orthorhombic GaInAsN [Pmm2, No. 25] was studied in DFT-PBEsol, where its density equals 6.106 g/cm³, its mean distance to the nearest neighbour equals 2.173 Å, its lattice constant a equals 3.519 Å, its lattice constant b equals 3.862 Å, its lattice constant c equals 5.473 Å and its mean distance from the N site to its 4 nearest neighbours equals 2.127 Å.
Within SevenNet-l3i5 (machine-learned potential), In2GeSiO7 [Cm] (remark: without LO-TO splitting) is found to have a highest zone-center phonon frequency of 1031 cm-1.
Within DFT-PBE, tetragonal Cs2Mg5V2Sn [I4/mmm, No. 139] is found to have a volume of 33.6 Å³/atom.
monoclinic V2CrTa3C6 [C2/m, No. 12] (+2.4% isotropic strain within the (100) plane) was studied in DFT-PBE, where its net magnetic moment equals 0.14 μB/atom.
InB3N3P [Pmm2] was studied in DFT (LDA), where its formation energy equals -0.23 eV/atom.
Within DFT-PBEsol, tetragonal AlGe2TaO6 [P4/mmm, No. 123] (P = 10 GPa) is found to have a lattice constant a of 3.807 Å, a lattice constant c of 7.529 Å, a density of 6.834 g/cm³, a mean distance to the nearest neighbour of 1.981 Å, a shortest distance from O to its first shell of neighbours of 1.807 Å and a longest distance from O to its first shell of neighbours of 1.958 Å.
Within DFT-PBEsol, hexagonal WN [P63mc, No. 186] (-1% uniaxial strain parallel to [0001]) is found to have a density of states within about 0.4 eV of the Fermi level of 0.377 states/eV per atom, an energy relative to the unstrained cell of 1.586 meV/atom and a uniaxial stress, positive in tension of -5.736 GPa.
Within rVV10, monoclinic WMo3O12 [Pm, No. 6] (+2.4% isotropic strain within the (001) plane) (remark: without LO-TO splitting) is found to have a highest zone-center phonon frequency of 1002 cm-1.
Within DFT-PBEsol, monoclinic InGa3PAs3 [Pm, No. 6] is found to have a volume of 23.3 Å³/atom.
Within DFT-PBEsol, ZrTaNbN3 [Amm2] (-1.5% uniaxial strain along [100]) is found to have a volume of 10.8 Å³/atom.
trigonal ZrW2MoN4 [P3m1, No. 156] (+3% uniaxial strain parallel to [11-20]) was studied in LAK, where its density of states within about 0.2 eV of the Fermi level equals 0.373 states/eV per atom.
tetragonal TiNbO4 [P-4m2, No. 115] was studied in DFT-PBE, where its density of states within about 0.2 eV of the Fermi level equals 0.652 states/eV per atom, its spin polarisation near the Fermi level equals 89.50 % and its largest spin moment on one atom equals 0.481 μB.
rhombohedral Cd2SSe [R-3m, No. 166] was studied in DFT (LDA) (remark: doubtful: it includes the strain energy of another functional's geometry), where its formation energy equals -0.51 eV/atom.
monoclinic Al3In2P3Sb2 [Cm, No. 8] was studied in PET-OMAD-S (machine-learned potential), where its elastic Debye temperature equals 301.8 K.
cubic WO3 (+0.8% uniaxial strain parallel to [001]) was studied in SevenNet-l3i5 (machine-learned potential) (remark: without LO-TO splitting), where its highest zone-center phonon frequency equals 587 cm-1.
tetragonal NbN [I41md, No. 109] (-2.25% biaxial strain in (001), no Poisson relaxation) was studied in DFT-PBE (remark: without LO-TO splitting), where its highest zone-center phonon frequency equals 597 cm-1.
8H-SiC (+1% strain along [1-100], no Poisson relaxation) was studied in DFT-PBE, where its computed smallest direct gap equals 2.831 eV. Experimentally, unstrained SiC (cubic, F-43m) has a smallest direct gap of 6.0 eV (300 K).
rhombohedral NaInO2 [R-3m, No. 166] (+1.6% isotropic strain within the (0001) plane) was studied in revPBE+D3, where its computed smallest direct gap equals 1.960 eV. In experiments on unstrained NaInO2 (R-3m), the band gap is 3.9 eV (powder).
Within rigid-ion Morse (force field), orthorhombic MgZnO2 [Pmmn, No. 59] (+3.6% uniaxial strain parallel to [001]) is found to have an energy relative to the unstrained cell of 9.359 meV/atom and a uniaxial stress, positive in tension of 8.717 GPa.
Within MACE-MPA-0 (machine-learned potential), Fe2Au3 [I4/mmm] is found to have an elastic constant C44 of 53.16 GPa.
trigonal Nb2MoWFe8 [P3m1, No. 156] was studied in DFT (LDA), where its density of states within about 0.4 eV of the Fermi level equals 1.399 states/eV per atom, its spin polarisation near the Fermi level equals 2.64 % and its largest spin moment on one atom equals 0.562 μB.
tetragonal Pb3Ti2SnO9 [P4mm, No. 99] was studied in HSE03, where its computed band gap equals 2.64 eV.
orthorhombic Ga2In3N4As [Imm2, No. 44] was studied in DFT-PBEsol, where its density of states within about 0.2 eV of the Fermi level equals 0.167 states/eV per atom.
Within PBE+U, KFeVO4 [Cmcm] is found to have a formation energy of -2.12 eV/atom.
rhombohedral FePt2Ni4 [R-3m, No. 166] (-1.6% isotropic strain within the (0001) plane) was studied in DFT-PBE, where its strain normal to the (0001) plane equals 1.137 %.
Within vdW-DF2, orthorhombic SiGe [Imm2, No. 44] (+1% biaxial strain in (010), no Poisson relaxation) is found to have a hole mass (harmonic mean over directions) of 0.134 m_e.
cubic CdAg [Pm-3m, No. 221] was studied in PET-MAD-S 1.6 (machine-learned potential), where its volume equals 18.8 Å³/atom. When CdAg (Pm-3m) is measured, the volume is 18.46 Å³/atom (diffraction).
Within WC, cubic FePb2TaO6 [Fm-3m, No. 225] (+1% isotropic strain within the (111) plane) (remark: doubtful) is found to have a net magnetic moment of 0.50 μB/atom.
Within rVV10, Si2GeSn [R3m] (+2.4% uniaxial strain along [1-100]) is found to have an energy relative to the unstrained cell of 4.208 meV/atom and a uniaxial stress, positive in tension of 2.208 GPa.
orthorhombic MoFe2B4 [Immm, No. 71] (-1% uniaxial strain parallel to [010]) was studied in DFT-r2SCAN, where its net magnetic moment equals 0.29 μB/atom.
monoclinic Mg5CuO6 [Cm, No. 8] was studied in DFT (LDA), where its largest spin moment on one atom equals 0.551 μB.
Within DFT-PBEsol, argutite (GeO2) is found to have a volume of 9.4 Å³/atom. As measured, it has a volume of 9.26 Å³/atom (diffraction).